{"formula": "BaMgAsF", "sg": "P4/nmm", "xc": "r2SCAN+rVV10", "density [g/cm³]": 4.64, "energy above competing phases [meV/atom]": -39, "cohesive energy [eV/atom]": 4.34}
{"formula": "hexagonal TaB2", "xc": "DFT-HSE06", "bulk modulus in HSE06 [GPa]": 325, "shear modulus in HSE06 [GPa]": 216, "Young's modulus in HSE06 [GPa]": 530, "lab value": "bulk modulus = 336.3 GPa (AlB2-type hexagonal, powder, equation of state from high-pressure X-ray diffraction), shear modulus = 228 GPa (powder), Young's modulus = 550 GPa"}